Computed values

[GGA-PBEsol] MnFeNiGa (#216), 2.5 GPa (remark: without LO-TO splitting): highest Γ-point phonon frequency = 268 cm-1
[GGA-PBEsol] NaSrZnBi (F-43m), on the lattice of NaSrHgBi (remark: without LO-TO splitting): highest Γ-point phonon frequency = 135 cm-1
[PET-OMat-S (machine-learned potential)] Mg4NiRh (Cmmm), -2% biaxial strain in the (010) plane (remark: without LO-TO splitting): highest Γ-point phonon frequency = 320 cm-1
[PET-MAD-S 1.6 (machine-learned potential)] MgLaCuP2 (P3m1) (remark: without LO-TO splitting): highest Γ-point phonon frequency = 359 cm-1
[GGA-PBEsol] hexagonal ZnSe, 2 GPa (remark: without LO-TO splitting): highest Γ-point phonon frequency = 225 cm-1 [lab value: ZnSe (zinc blende, F-43m) at ambient pressure: highest zone-centre phonon = 205 cm⁻¹ (powder, 300 K, Raman scattering)]
[GGA-PBEsol] ZnTe (#136) (remark: without LO-TO splitting): highest Γ-point phonon frequency = 196 cm-1 [lab value: ZnTe (zinc blende, F-43m): highest zone-centre phonon = 177 cm⁻¹ (single crystal, 300 K, off-resonance Raman)]
[MACE-MPA-0 (machine-learned potential)] BaIrSnO6 (P312), on the lattice of BaIrGeO6 (remark: without LO-TO splitting): highest Γ-point phonon frequency = 668 cm-1
[r²SCAN] Tl₂Te (#164) (remark: without LO-TO splitting): highest Γ-point phonon frequency = 76 cm-1
[SevenNet-l3i5 (machine-learned potential)] Pb₂Sn₂HgTe₅ (#8) (remark: without LO-TO splitting): highest Γ-point phonon frequency = 147 cm-1
[r²SCAN] ScAg₂Ga₂ (#139) (remark: without LO-TO splitting): highest Γ-point phonon frequency = 270 cm-1
[r²SCAN] CuCd₂GaTe₄ (#82) (remark: without LO-TO splitting): highest Γ-point phonon frequency = 203 cm-1
[PET-OMat-S (machine-learned potential)] HgZn2Se3 (C2) (remark: without LO-TO splitting): highest Γ-point phonon frequency = 222 cm-1
[HSE] Pd₂CuSn₄ (#166) (remark: without LO-TO splitting): highest Γ-point phonon frequency = 210 cm-1
[GGA-PBEsol] SiGe₇ (#115), 4 GPa (remark: without LO-TO splitting): highest Γ-point phonon frequency = 412 cm-1
[PET-OMat-S (machine-learned potential)] Pt2AuCu (P4/mmm), on the lattice of Ni2AuCu (remark: without LO-TO splitting): highest Γ-point phonon frequency = 277 cm-1
[optB88-vdW] PtPbSeTe (#31) (remark: without LO-TO splitting): highest Γ-point phonon frequency = 207 cm-1